DFT results

crystal  space group  observed  theory  result
rock-salt CaO  Fm-3m  longitudinal speed of sound = 8.094 km/s (300 K, isotropic average from elastic moduli), transverse speed of sound = 4.739 km/s (rock salt, 273 K, Hill average of single-crystal constants, ultrasonic pulse), Debye temperature = 654 K (lime, polycrystal, 298 K, from elastic constants, 98% dense)  SCAN  longitudinal speed of sound 8.22 km/s; transverse speed of sound 4.94 km/s; Debye temperature 680 K
NaCl-type YbS  -  -  LDA  elastic constant C33 221 GPa; elastic constant C44 43.6 GPa; elastic constant C66 43.6 GPa
ThMn12-type TiBe12  -  -  PBEsol  elastic constant C33 299 GPa; elastic constant C44 131 GPa; elastic constant C66 118 GPa
Pb2Nb2O3(SeO3)4  C2/c  -  optB88-vdW  calculated least direct gap 2.73 eV
LiAlO2  P41212  -  optB86b-vdW  calculated band gap 4.75 eV
B2 YMg  -  a = 3.79 Å (CsCl type, 298 K)  revTPSS  lattice constant a 3.784 Å
BaAg2SnS4  I222  volume = 24.78 Å³/atom (diffraction)  vdW-DF-cx  volume 24.4 Å³ per atom
B4C  Cm  B4C (rhombohedral, R-3m): band gap = 2.1 eV (298 K, listed as direct)  HSE06  calculated least direct gap 4.14 eV